Relaxed structures from a DFT study of Pd on Zr's site in ZrSiO4 (I41/amd)

They can include metastable forms and reference structures, such as a clean host or a free molecule. Learned potentials proposed many of the starting structures, and made any amorphous part.

A periodic cell (O64PdSi16Zr15, charge -3, net moment 1 μB), relaxed in DD-RSH-CAM with forces of up to 0.13 eV/Å left:
96
Lattice="6.6226 -6.6226 5.988 6.6226 6.6226 5.988 -6.6226 -6.6226 5.988" pbc="T T T"
O -1.224 -1.654 2.684
O 1.224 -1.653 2.685
Si 0 -1.653 3.736
Zr 3.322 1.669 3.736
O 3.31 -2.861 4.147
O 3.31 -0.445 4.148
O 0 -2.877 4.788
O 0 -0.429 4.788
Zr 0.001 -4.967 5.237
Si 3.271 -1.653 5.238
O -4.508 -4.965 5.643
O 4.509 -4.965 5.643
O 4.508 1.659 5.644
O -2.1 -4.958 5.664
O 2.101 -4.958 5.664
O 2.101 1.652 5.664
O 2.005 -1.652 6.238
O 4.38 -1.652 6.373
Si -3.315 -4.96 6.73
Si 3.316 -4.96 6.73
Zr 0.001 -1.652 6.74
Pd 6.623 -1.652 6.726
Si 3.315 1.654 6.73
Zr 6.623 4.971 6.719
O 6.624 -3.897 7.086
O 0 -3.759 7.132
O 6.623 0.593 7.085
O 6.623 -6.272 7.223
O 0 -6.162 7.168
O 6.623 2.966 7.221
O -3.317 -6.175 7.796
O 3.318 -6.175 7.795
O -3.311 -3.767 7.816
O 3.311 -3.767 7.815
O 3.311 0.462 7.816
O 3.318 2.869 7.796
Zr -3.309 -8.275 8.222
Zr 3.309 -8.275 8.222
Si 6.623 -5.005 8.222
Si 0.001 -4.947 8.231
Zr 3.378 -1.654 8.215
Si 6.623 1.7 8.222
O -1.217 -8.276 8.585
O 1.218 -8.276 8.585
O -1.212 -1.653 8.647
O 1.213 -1.653 8.648
O 5.268 -1.652 8.939
O 7.978 -1.653 8.939
O 5.415 -4.966 9.312
O 7.832 -4.966 9.312
O -1.233 -4.899 9.265
O 1.233 -4.899 9.266
O 5.415 1.661 9.312
O 7.831 1.661 9.312
Si 0 -8.275 9.684
Zr 3.303 -4.953 9.722
Si 0 -1.653 9.723
Zr 3.301 1.648 9.724
Zr 9.944 1.648 9.725
Si 6.623 -1.653 9.762
O 3.313 -9.483 10.136
O 3.313 -7.067 10.136
O 3.248 -2.885 10.181
O 9.998 -2.885 10.181
O 3.248 -0.421 10.181
O 9.998 -0.421 10.181
O 0 -9.631 10.508
O 0 -6.92 10.507
O 0 -2.865 10.8
O 0 -0.44 10.799
O 6.623 -2.87 10.863
O 6.623 -0.435 10.862
Zr 0 -11.521 11.232
Si 3.352 -8.275 11.226
Zr -0.001 -5.029 11.229
Zr 6.622 -4.962 11.224
Si 3.295 -1.652 11.217
Si 9.951 -1.653 11.217
O 2.115 -4.963 11.631
O 4.522 -4.97 11.652
O 4.618 -8.275 12.227
O 2.106 -1.653 12.316
O 4.51 -1.652 12.28
O 8.736 -1.653 12.28
O 11.14 -1.653 12.316
O 2.244 -8.275 12.362
Si 3.307 -4.968 12.718
Zr 6.623 -1.652 12.717
O 6.623 -6.169 13.119
O 6.623 -3.766 13.155
O 3.311 -6.16 13.804
O 3.305 -3.754 13.784
Zr 3.245 -8.275 14.205
Si 6.623 -4.98 14.219
O 5.39 -5.028 15.254
O 7.855 -5.028 15.254

A periodic cell (O64PdSi16Zr15, charge -4), relaxed in DD-RSH-CAM with forces of up to 0.15 eV/Å left:
96
Lattice="6.6226 -6.6226 5.988 6.6226 6.6226 5.988 -6.6226 -6.6226 5.988" pbc="T T T"
O -1.219 -1.681 2.693
O 1.234 -1.677 2.692
Si 0.011 -1.667 3.742
Zr 3.329 1.67 3.732
O 3.311 -2.854 4.142
O 3.291 -0.437 4.15
O 0.02 -2.89 4.791
O 0.024 -0.437 4.79
Zr -0.004 -4.957 5.247
Si 3.275 -1.65 5.237
O -4.498 -5.049 5.648
O 4.473 -4.992 5.606
O -2.099 -4.957 5.667
O 2.082 -4.95 5.675
O 2.091 1.657 5.672
O 4.498 1.663 5.652
O 2.003 -1.665 6.232
O 4.391 -1.64 6.352
Si -3.309 -4.969 6.735
Si 3.309 -4.96 6.722
Si 3.307 1.659 6.736
Zr 6.626 4.947 6.702
Zr 0.022 -1.658 6.769
O 6.608 0.577 7.119
O 0.006 -6.158 7.176
O 6.222 -4.016 7.175
O 0.002 -3.764 7.158
O 6.631 2.963 7.239
O 6.674 -6.336 7.273
O -3.323 -6.179 7.804
O 3.323 -6.179 7.773
O -3.23 -3.781 7.823
O 3.31 -3.776 7.817
O 3.303 0.469 7.821
O 3.311 2.875 7.8
Zr -3.323 -8.273 8.225
Zr 3.311 -8.272 8.213
Zr 3.448 -1.654 8.164
Si 6.617 1.692 8.235
Si 6.561 -5.096 8.281
Si 0.001 -4.956 8.252
O 1.206 -8.275 8.608
O -1.232 -8.203 8.563
O -1.214 -1.656 8.649
O 1.222 -1.655 8.659
O 5.302 -1.655 8.888
O 7.983 -1.481 9.031
O -1.228 -4.938 9.289
O 1.241 -4.934 9.274
O 7.813 -4.945 9.304
O 5.404 1.675 9.322
O 7.821 1.657 9.33
O 5.392 -5.066 9.399
Si -0.037 -8.261 9.683
Zr 3.288 -4.943 9.728
Si -0.002 -1.655 9.729
Zr 3.295 1.64 9.74
Zr 9.944 1.646 9.731
Si 6.604 -1.62 9.776
O 3.412 -7.048 10.06
O 3.291 -9.467 10.156
O 3.279 -2.896 10.185
O 9.958 -2.897 10.191
O 3.281 -0.428 10.168
O 10.019 -0.423 10.192
O -0.18 -9.641 10.428
O 0 -6.959 10.571
O -0.002 -2.877 10.801
O 0 -0.443 10.809
O 6.617 -2.861 10.854
O 6.548 -0.425 10.896
Si 3.442 -8.215 11.179
Zr 6.617 -4.967 11.246
Si 3.3 -1.656 11.207
Si 9.939 -1.656 11.215
Zr -0.023 -11.456 11.262
Zr -0.004 -5.105 11.292
O 2.12 -4.965 11.642
O 4.523 -4.98 11.686
O 4.681 -8.33 12.187
O 2.362 -7.871 12.283
O 2.108 -1.658 12.301
O 4.502 -1.66 12.284
O 11.128 -1.673 12.317
O 8.724 -1.641 12.282
Pd 0.911 -9.185 12.72
Si 3.304 -4.965 12.737
Zr 6.608 -1.64 12.725
O 6.641 -6.161 13.129
O 6.606 -3.757 13.165
O 3.295 -3.738 13.784
O 3.335 -6.127 13.854
Zr 3.176 -8.255 14.185
Si 6.622 -4.972 14.232
O 5.389 -5.054 15.255
O 7.862 -4.989 15.258

A periodic cell (O64PdSi16Zr15, charge -2), relaxed in DD-RSH-CAM with forces of up to 0.14 eV/Å left:
96
Lattice="6.6226 -6.6226 5.988 6.6226 6.6226 5.988 -6.6226 -6.6226 5.988" pbc="T T T"
O -1.214 -1.671 2.711
O 1.233 -1.671 2.711
Si 0.009 -1.67 3.764
Zr 3.33 1.649 3.758
O 3.383 -2.874 4.187
O 3.383 -0.464 4.187
O 0.009 -2.879 4.837
O 0.009 -0.461 4.836
Zr 0.01 -4.99 5.253
Si 3.397 -1.669 5.279
O -4.504 -4.992 5.665
O -2.095 -4.975 5.679
O 2.113 -4.975 5.679
O 4.523 -4.992 5.664
O 2.112 1.636 5.679
O 4.523 1.653 5.665
O 2.153 -1.669 6.312
O 4.585 -1.668 6.393
Pd 6.632 -1.673 6.538
Si -3.309 -4.979 6.75
Si 3.327 -4.979 6.749
Si 3.326 1.64 6.75
Zr 6.632 4.955 6.747
Zr 0.009 -1.666 6.753
O 6.632 -3.863 7.095
O 6.631 0.523 7.094
O 0.009 -6.17 7.177
O 6.632 -6.247 7.215
O 0.009 -3.762 7.151
O 6.631 2.909 7.214
O -3.306 -6.191 7.823
O 3.324 -6.191 7.823
O -3.317 -3.78 7.831
O 3.335 -3.78 7.83
O 3.335 0.441 7.831
O 3.324 2.852 7.822
Zr -3.295 -8.292 8.242
Zr 3.314 -8.291 8.245
Si 0.009 -4.958 8.243
Si 6.632 -4.989 8.232
Si 6.631 1.65 8.231
Zr 3.393 -1.67 8.262
O -1.204 -8.292 8.583
O 1.222 -8.292 8.583
O -1.197 -1.67 8.65
O 1.216 -1.67 8.65
O 5.304 -1.669 8.907
O 7.959 -1.67 8.907
O 5.425 -4.978 9.327
O 7.839 -4.978 9.327
O -1.217 -4.918 9.289
O 1.236 -4.918 9.29
O 5.424 1.639 9.325
O 7.838 1.639 9.325
Si 0.009 -8.293 9.669
Zr 3.313 -4.973 9.744
Si 0.009 -1.669 9.733
Zr 3.309 1.635 9.745
Zr 9.953 1.635 9.746
Si 6.632 -1.67 9.771
O 3.258 -9.497 10.176
O 3.257 -7.086 10.176
O 3.259 -2.892 10.188
O 10.004 -2.893 10.188
O 3.26 -0.446 10.187
O 10.004 -0.446 10.188
O 0.009 -9.624 10.543
O 0.009 -6.961 10.543
O 0.009 -2.874 10.817
O 0.009 -0.464 10.817
O 6.632 -2.882 10.871
O 6.632 -0.457 10.87
Zr 0.009 -11.569 11.237
Zr 0.008 -5.013 11.234
Zr 6.63 -4.974 11.243
Si 3.297 -1.669 11.239
Si 9.966 -1.669 11.239
Si 3.244 -8.291 11.267
O 2.117 -4.969 11.653
O 4.527 -4.986 11.667
O 4.487 -8.292 12.301
O 2.106 -1.669 12.334
O 4.512 -1.669 12.297
O 8.752 -1.669 12.298
O 11.156 -1.67 12.334
O 2.056 -8.291 12.382
Si 3.314 -4.982 12.738
Zr 6.631 -1.669 12.718
O 6.632 -6.198 13.14
O 6.632 -3.79 13.165
O 3.304 -6.181 13.819
O 3.316 -3.771 13.811
Si 6.632 -5.002 14.231
Zr 3.248 -8.291 14.252
O 5.406 -5.042 15.278
O 7.857 -5.043 15.278

A periodic cell (O64PdSi16Zr15, charge -2, net moment 2 μB), relaxed in DD-RSH-CAM with forces of up to 0.13 eV/Å left:
96
Lattice="6.6226 -6.6226 5.988 6.6226 6.6226 5.988 -6.6226 -6.6226 5.988" pbc="T T T"
O -1.206 -1.669 2.697
O 1.224 -1.669 2.697
Si 0.009 -1.669 3.763
Zr 3.327 1.651 3.756
O 3.321 -2.878 4.164
O 3.322 -0.461 4.165
O 0.009 -2.885 4.824
O 0.009 -0.452 4.824
Zr 0.009 -4.984 5.254
Si 3.295 -1.67 5.252
O -4.503 -4.985 5.668
O -2.093 -4.975 5.68
O 2.111 -4.975 5.68
O 4.52 -4.984 5.669
O 2.111 1.637 5.68
O 4.52 1.646 5.668
O 2.057 -1.669 6.288
O 4.448 -1.672 6.361
Pd 6.632 -1.684 6.441
Zr 6.631 4.953 6.745
Si -3.304 -4.979 6.751
Si 3.322 -4.979 6.751
Zr 0.009 -1.67 6.766
Si 3.322 1.641 6.751
O 6.632 -3.87 7.13
O 6.632 0.533 7.13
O 6.632 -6.255 7.21
O 0.009 -6.182 7.18
O 0.009 -3.775 7.163
O 6.632 2.918 7.212
O -3.307 -6.193 7.819
O 3.325 -6.193 7.819
O -3.3 -3.783 7.834
O 3.318 -3.783 7.834
O 3.317 0.444 7.834
O 3.324 2.854 7.819
Zr -3.306 -8.291 8.237
Zr 3.324 -8.291 8.237
Si 6.632 -5.006 8.244
Zr 3.39 -1.669 8.241
Si 6.632 1.668 8.244
Si 0.009 -4.971 8.252
O -1.208 -8.292 8.605
O 1.226 -8.292 8.605
O -1.202 -1.669 8.667
O 1.22 -1.669 8.667
O 5.317 -1.669 8.867
O 7.946 -1.669 8.867
O -1.212 -4.951 9.307
O 1.229 -4.951 9.307
O 5.423 -4.988 9.332
O 7.84 -4.988 9.332
O 5.424 1.651 9.332
O 7.84 1.651 9.332
Si 0.009 -8.29 9.673
Zr 3.313 -4.971 9.743
Si 0.009 -1.67 9.739
Zr 3.315 1.632 9.744
Zr 9.949 1.632 9.744
Si 6.632 -1.668 9.756
O 3.319 -9.501 10.152
O 3.319 -7.083 10.153
O 3.274 -2.894 10.19
O 9.989 -2.894 10.19
O 3.274 -0.444 10.19
O 9.99 -0.444 10.19
O 0.009 -9.578 10.63
O 0.009 -7.004 10.631
O 0.009 -2.88 10.821
O 0.009 -0.459 10.82
O 6.631 -2.884 10.858
O 6.632 -0.453 10.858
Si 3.345 -8.292 11.239
Zr 6.632 -4.975 11.242
Si 3.304 -1.669 11.237
Si 9.959 -1.669 11.237
Zr 0.009 -11.58 11.266
Zr 0.009 -5.007 11.267
O 2.121 -4.976 11.656
O 4.53 -4.986 11.668
O 2.193 -8.294 12.348
O 4.583 -8.291 12.276
O 2.108 -1.669 12.33
O 4.519 -1.669 12.3
O 8.745 -1.669 12.3
O 11.155 -1.669 12.33
Si 3.319 -4.982 12.739
Zr 6.632 -1.668 12.707
O 6.632 -6.186 13.151
O 6.632 -3.779 13.168
O 3.323 -6.178 13.822
O 3.316 -3.768 13.807
Zr 3.25 -8.292 14.23
Si 6.632 -4.989 14.24
O 5.412 -5.009 15.296
O 7.852 -5.009 15.296

A periodic cell (O64PdSi16Zr15, charge -2, net moment 2 μB), relaxed in HSE06:
96
Lattice="6.6226 -6.6226 5.988 6.6226 6.6226 5.988 -6.6226 -6.6226 5.988" pbc="T T T"
O -1.237 -1.646 2.663
O 1.212 -1.648 2.662
Si -0.012 -1.647 3.723
Zr 3.304 1.671 3.729
O 3.295 -2.862 4.143
O 3.293 -0.432 4.142
O -0.013 -2.868 4.791
O -0.01 -0.424 4.789
Zr -0.014 -4.954 5.231
Si 3.287 -1.646 5.232
O -4.53 -4.963 5.638
O 4.502 -4.966 5.636
O 4.502 1.671 5.637
O -2.106 -4.957 5.654
O 2.078 -4.952 5.655
O 2.078 1.659 5.655
O 2.032 -1.648 6.271
O 4.434 -1.645 6.344
Si -3.327 -4.957 6.723
Si 3.301 -4.956 6.722
Zr -0.015 -1.646 6.723
Si 3.3 1.663 6.722
Zr 6.61 4.976 6.71
Pd 6.579 -1.646 7.044
O 6.6 -3.817 7.106
O -0.015 -3.739 7.129
O 6.604 0.523 7.107
O -0.013 -6.163 7.161
O 6.611 -6.224 7.181
O 6.61 2.931 7.18
O -3.33 -6.175 7.794
O 3.302 -6.175 7.794
O -3.319 -3.75 7.804
O 3.299 -3.749 7.804
O 3.297 0.456 7.804
O 3.302 2.882 7.793
Zr -3.318 -8.27 8.22
Zr 3.292 -8.27 8.221
Si 6.608 -4.976 8.216
Si -0.014 -4.94 8.226
Zr 3.313 -1.647 8.198
Si 6.608 1.683 8.216
O -1.233 -8.269 8.607
O 1.207 -8.27 8.606
O -1.23 -1.646 8.636
O 1.201 -1.647 8.637
O 5.312 -1.646 8.834
O 7.91 -1.648 8.831
O 5.395 -4.957 9.308
O 7.823 -4.952 9.305
O -1.247 -4.907 9.271
O 1.221 -4.903 9.269
O 5.395 1.663 9.306
O 7.823 1.662 9.305
Si -0.012 -8.27 9.716
Zr 3.29 -4.953 9.719
Si -0.015 -1.646 9.721
Zr 3.291 1.661 9.717
Zr 9.926 1.659 9.716
Si 6.614 -1.647 9.786
O 3.304 -9.484 10.131
O 3.301 -7.054 10.129
O 3.268 -2.874 10.152
O 9.952 -2.874 10.153
O 3.266 -0.42 10.152
O 9.951 -0.419 10.153
O -0.013 -9.597 10.595
O -0.011 -6.942 10.595
O -0.014 -2.866 10.795
O -0.014 -0.428 10.795
O 6.61 -2.871 10.854
O 6.611 -0.422 10.854
Zr -0.013 -11.515 11.219
Si 3.308 -8.269 11.22
Zr -0.013 -5.024 11.22
Zr 6.61 -4.962 11.221
Si 3.289 -1.647 11.209
Si 9.93 -1.647 11.209
O 2.093 -4.952 11.625
O 4.518 -4.963 11.643
O 2.163 -8.271 12.333
O 4.567 -8.266 12.254
O 2.086 -1.647 12.3
O 4.51 -1.645 12.28
O 8.71 -1.646 12.281
O 11.133 -1.646 12.3
Si 3.296 -4.96 12.71
Zr 6.609 -1.646 12.741
O 6.61 -6.176 13.118
O 6.609 -3.753 13.15
O 3.3 -6.166 13.792
O 3.294 -3.74 13.781
Zr 3.275 -8.27 14.181
Si 6.609 -4.975 14.214
O 5.375 -5.011 15.259
O 7.844 -5.011 15.258

A periodic cell (O64PdSi16Zr15, charge -2, net moment 2 μB), relaxed in DD-RSH-CAM:
96
Lattice="6.6226 -6.6226 5.988 6.6226 6.6226 5.988 -6.6226 -6.6226 5.988" pbc="T T T"
O -1.23 -1.665 2.664
O 1.205 -1.664 2.663
Si -0.012 -1.665 3.724
Zr 3.305 1.653 3.728
O 3.29 -2.873 4.141
O 3.291 -0.457 4.142
O -0.011 -2.88 4.789
O -0.012 -0.449 4.789
Zr -0.013 -4.971 5.233
Si 3.277 -1.665 5.228
O -4.523 -4.98 5.639
O 4.495 -4.979 5.638
O 4.494 1.65 5.638
O -2.113 -4.972 5.656
O 2.085 -4.971 5.656
O 2.085 1.641 5.656
O 2.03 -1.664 6.265
O 4.41 -1.665 6.346
Si -3.327 -4.975 6.723
Si 3.3 -4.974 6.722
Zr -0.014 -1.665 6.726
Si 3.3 1.644 6.723
Zr 6.61 4.958 6.709
Pd 6.569 -1.665 7.026
O -0.013 -3.765 7.132
O 6.602 -3.85 7.11
O 6.601 0.52 7.11
O -0.013 -6.173 7.161
O 6.61 -6.241 7.186
O 6.61 2.912 7.185
O -3.33 -6.187 7.793
O 3.303 -6.185 7.793
O -3.321 -3.777 7.805
O 3.295 -3.775 7.804
O 3.296 0.445 7.805
O 3.303 2.856 7.793
Zr -3.321 -8.287 8.219
Zr 3.296 -8.287 8.219
Si -0.013 -4.96 8.226
Si 6.608 -5.001 8.219
Zr 3.316 -1.665 8.2
Si 6.608 1.672 8.219
O -1.226 -8.288 8.605
O 1.201 -8.287 8.604
O -1.223 -1.665 8.638
O 1.195 -1.665 8.64
O 5.327 -1.665 8.827
O 7.896 -1.664 8.823
O 5.401 -4.977 9.308
O 7.816 -4.975 9.306
O -1.239 -4.928 9.272
O 1.213 -4.928 9.271
O 5.402 1.648 9.308
O 7.816 1.645 9.306
Si -0.012 -8.288 9.709
Zr 3.291 -4.972 9.718
Si -0.015 -1.665 9.721
Zr 3.291 1.642 9.719
Zr 9.928 1.64 9.717
Si 6.615 -1.665 9.788
O 3.306 -9.495 10.129
O 3.307 -7.079 10.129
O 3.27 -2.884 10.153
O 9.948 -2.885 10.155
O 3.271 -0.446 10.153
O 9.949 -0.444 10.154
O -0.011 -9.603 10.597
O -0.012 -6.972 10.596
O -0.014 -2.876 10.793
O -0.014 -0.453 10.793
O 6.611 -2.881 10.855
O 6.611 -0.448 10.855
Zr -0.014 -11.528 11.221
Si 3.32 -8.287 11.217
Zr -0.014 -5.047 11.22
Zr 6.609 -4.981 11.221
Si 3.291 -1.665 11.21
Si 9.929 -1.665 11.21
O 2.1 -4.973 11.627
O 4.51 -4.98 11.643
O 4.573 -8.288 12.248
O 2.189 -8.286 12.334
O 2.093 -1.664 12.297
O 4.502 -1.665 12.281
O 8.719 -1.664 12.282
O 11.126 -1.665 12.298
Si 3.296 -4.977 12.711
Zr 6.61 -1.664 12.74
O 6.609 -6.187 13.12
O 6.61 -3.779 13.149
O 3.303 -6.175 13.793
O 3.293 -3.765 13.781
Zr 3.27 -8.288 14.181
Si 6.609 -4.992 14.214
O 5.384 -5.022 15.261
O 7.836 -5.024 15.259
